First-principles data

LDA (VWN) gives a nanosheet of skippenite (Bi$_2$Se$_2$Te) (space group R-3m, No. 166) (2-layer slab) a calculated energy band gap of 0.62 eV. Experimentally, bulk Bi2Se2Te (alloy, R-3m) has a band gap of 0.25 eV (ARPES at 10-80 K).
DFT (PBE) gives the (100) surface of orthorhombic MnCoSi (space group Pnma, No. 62) (thickness t = 8.6 Å) a calculated energy band gap of 0.00 eV.
HSE06@PBE gives the (001) surface of monoclinic ZrO$_2$ (space group P2$_1$/c, No. 14) (thickness t = 10.6 Å) a calculated energy band gap of 5.83 eV. Experimentally, bulk ZrO2 (P21/c) has a band gap of 5.5 eV.
r2SCAN meta-GGA gives the (001) surface of GeO2 (space group Pa-3) (7.1 Å film) a calculated energy band gap of 2.01 eV. When bulk GeO2 (rutile, P42/mnm) is measured, the band gap is 4.68 eV.
PBE+D2 gives a nanosheet of CdI2-type MgBr$_2$ (space group P-3m1, No. 164) (4-layer slab) a calculated energy band gap of 4.55 eV. In experiments on bulk MgBr2 (P-3m1), the band gap is 8.2 eV.
RPBE gives the (11-20) surface of InGaAsSb (space group R3m, No. 160) (thickness t = 8.5 Å) a calculated energy band gap of 0.97 eV.
DFT (PBEsol) gives Zr$_3$GeSi$_2$N$_8$ (space group Pm, No. 6) a calculated energy band gap of 1.65 eV.
PBE0+D3(BJ) gives a nanosheet of TlGa$_3$Ge$_4$Te$_4$ (space group Cm, No. 8) (1 ML) a calculated energy band gap of 1.78 eV.
DFT (PBE) predicts that a film, in (111) orientation, of LaIn$_3$ (~8 Å thick, outermost In replaced by Cd) has a calculated energy band gap of 0.00 eV.
DFT (PBE) gives the (010) surface of TiTaNbC$_3$ (space group Imm2, No. 44) (thickness t = 8.9 Å) a calculated energy band gap of 0.00 eV.
DFT (PBE) predicts that rhombohedral LaAlO$_3$ has a calculated energy band gap of 4.04 eV. In experiments on LaAlO3 (R-3c), the band gap is 5.6 eV (perovskite).
DFT (PBE) predicts that a (111) film of Al3Co (about 11 Å thick, with In for the outermost Al) has a calculated energy band gap of 0.00 eV.
DFT (PBEsol) predicts that MoGe (space group P2$_1$3, No. 198) has a calculated energy band gap of 0.00 eV.
HSE06 hybrid DFT gives SrPbHfTiO$_6$ (space group Pmm2, No. 25) a calculated energy band gap of 3.72 eV.
LAK predicts that cubic SrTiO3 (space group Pm-3m) has a calculated energy band gap of 2.41 eV. When SrTiO3 (Pm-3m) is measured, the band gap is 3.1 eV (cubic perovskite).
HSE06@PBE gives a sheet of 3R-MoS2 (space group R3m) (2 layers) a calculated energy band gap of 1.74 eV.
HSE06 hybrid DFT gives a film, in (10-10) orientation, of CrTe (~10 Å thick, outermost Te replaced by Se) a calculated energy band gap of 0.00 eV.
DFT (PBE) gives the (110) surface of ZrVMnOs (space group F-43m, No. 216) (thickness t = 6.6 Å) (remark: doubtful) a calculated energy band gap of 0.00 eV.
HSE06 hybrid DFT gives the (10-10) surface of 2H-Ge (H-passivated thin film, t = 17.3 Å) (remark: doubtful: the step to a band edge, which was taken from another method's bands, may not hold here) a calculated energy band gap of 1.04 eV.
DFT (PBEsol) predicts that the (100) surface of Rh2O3(II)-type In$_2$O$_3$ (thickness t = 8.0 Å) has a calculated energy band gap of 1.17 eV. Measurements on bulk In2O3 (cubic bixbyite, Ia-3) find a band gap of 2.9 eV.
rSCAN predicts that the (11-20) surface of B2AsSb (space group R3m) (8.9 Å film) has a calculated energy band gap of 0.44 eV.
HSEsol predicts that ScAlN$_2$ (space group Pmm2, No. 25) has a calculated energy band gap of 1.89 eV.
DFT (PBEsol) gives the (110) surface of fcc Ca (space group Fm-3m, No. 225) (thickness t = 17.4 Å) a calculated energy band gap of 0.00 eV. Measurements on bulk Ca (fcc, Fm-3m) find a band gap of 0 eV (a metal, no gap).
revPBE predicts that the (110) surface of LaSO (space group Cmce, No. 64) (thickness t = 8.2 Å) has a calculated energy band gap of 2.04 eV. Measurements on bulk LaSO (Cmce) find a band gap of 2.56 eV (powder, diffuse reflectance).